Simulation summary

crystal	symmetry	system	theory	remark	result	experiment
BaLaGaTaN3	Cmcm	-	r²SCAN	-	bulk modulus B 91 GPa	-
Pt2SnBi	P-6m2	-	r2SCAN+rVV10	-	atomic volume 21 Å3/atom	-
PbGd8O13 (lead gadolinium oxide)	R-3m, no. 166	-	r²SCAN	-	atomic volume 15 Å3/atom	-
Fe-Al compound FeAl	R-3m, no. 166	(10-11) face	r²SCAN	-	E_surf 1.9 J m-2	-
Li2PbW3O12 (lithium lead tungsten oxide)	P2/c, no. 13	-	r2SCAN+U	-	rigidity modulus 47 GPa; E-modulus 122 GPa	-
ferropseudobrookite (FeTi2O5)	-	-	r2SCAN+U	-	magnetization M 0.0 μ_B/atom	-
ZnBeTe2 (zinc beryllium telluride)	R3m, no. 160	-	r2SCAN+rVV10	-	rigidity modulus 32 GPa; E-modulus 80 GPa	-
CoAl2VO6 (cobalt aluminum vanadium oxide)	R3, no. 146	-	r²SCAN	-	bulk modulus B 227 GPa	-
hexagonal GaTe	-	-	HSE	-	computed bandgap energy 1.4 eV	GaTe (P63/mmc): smallest direct gap 1.45 eV (film, optical transmission)
Li2Ca2MgSn2Te6	R3m, no. 160	-	r²SCAN	-	clamped-ion permittivity ε_∞ computed with the r2SCAN functional 9.54	-
Ca6RhCu5As6 (calcium rhodium copper arsenide)	P-62m, no. 189	(11-22) face	the study of adsorption in HSE06 (starting from r2SCAN's structures)	-	carbon adsorption energy calculated with the HSE06 hybrid functional 3.06 eV	-
V3WRe4OsAl	I4/mmm	(116) surface	r²SCAN	-	E_surf 3.5 J m-2	-
Zn3N2 (zinc nitride)	R-3m, no. 166	-	r²SCAN	-	atomic volume 13 Å3/atom	-
PbSiO3	P2/c	-	HSE	-	atomic volume 15 Å3/atom	volume 14.79 Å³/atom (diffraction)
Sr3AsCl3	Pm-3m, no. 221	-	a search for surface states (r2SCAN+rVV10)	-	computed extent of unoccupied surface states into the band gap 0.00 eV; computed energy by which filled surface states extend into the bandgap 0.23 eV; computed energy range of the band gap covered by surface states 0.23 eV	-
SrZrSe3 (strontium zirconium selenide)	Pnma, no. 62	-	HSE	-	atomic volume 26 Å3/atom	-
Ni2Ge (nickel germanide)	P4/nmm, no. 129	-	r²SCAN	-	bulk modulus B 180 GPa	-
RaCu4Se3 (radium copper selenide)	Cmcm, no. 63	-	r²SCAN	-	rigidity modulus 13 GPa; E-modulus 35 GPa	-
Y3Pt2Ge3 (yttrium platinum germanide)	Cmcm, no. 63	-	r²SCAN	-	bulk modulus B 110 GPa	-
Fe13Ti7O30 (iron titanium oxide)	P1, no. 1	-	r2SCAN+U	the crystal is unstable	energy required to liberate one O2 molecule 2.06 eV per molecule	-
Ho3Cu2Si4 (holmium copper silicide)	P-62m, no. 189	-	r²SCAN	4f moments left out	magnetization M 0.0 μ_B/atom	-
CuAu-ordered CuGaS2	P-4m2	(001) surface	r2SCAN+rVV10	may be polar	E_surf 1.6 J m-2	-
RhB	P-6m2	-	r²SCAN	-	atomic volume 10 Å3/atom	-
Sc-Co-Ga compound Sc17Co8Ga7	Fm-3m, no. 225	-	r²SCAN	-	rigidity modulus 54 GPa; E-modulus 134 GPa	-
Ti-Hg compound TiHg2	I4/mmm, no. 139	-	r²SCAN	-	maximum magnetic moment on an individual atom 1.14 μB; J_s 0.00 T; modulus of the electron spin polarization P(E_F) 0.00 %; E(lowest non-FM order) − E(FM) -4 meV per magnetic atom	-
HgB4As4S	I-4, no. 82	-	HSE06 with spin-orbit coupling	-	E_g,dir − E_g (HSE06+SOC) 0.45 eV; HSE06 energy gap without minus with spin-orbit interaction 0.12 eV	-
LuCu3O6 (lutetium copper oxide)	C2/m, no. 12	-	r2SCAN+U+rVV10	-	atomic volume 12 Å3/atom	-
Pd2AgH (palladium silver hydride)	Cmcm, no. 63	-	r²SCAN	-	volumetric mass density 10.76 g/cm³; energy relative to competing phases 83 meV atom⁻¹; E_coh per atom 3.37 eV atom⁻¹; DOS(E_F) 0.26 per eV per atom	-
BaGdO2 (barium gadolinium oxide)	R-3m, no. 166	(11-26) face	r²SCAN	-	work function φ 2.4 eV	-
SrMgSbCl	P63mc, no. 186	-	a search for surface states (r2SCAN+rVV10)	-	computed extent of unoccupied surface states into the band gap 0.03 eV; computed energy by which filled surface states extend into the bandgap 0.00 eV; computed energy range of the band gap covered by surface states 0.03 eV	-
KLiIn2S4 (potassium lithium indium sulfide)	I-42m, no. 121	-	r2SCAN+rVV10	-	volumetric mass density 3.16 g/cm³; energy relative to competing phases 127 meV atom⁻¹; E_coh per atom 3.52 eV atom⁻¹	-
Ca15Ge8SiO32	P1, no. 1	-	G0W0 with spin-orbit coupling	-	computed bandgap energy 5.0 eV	-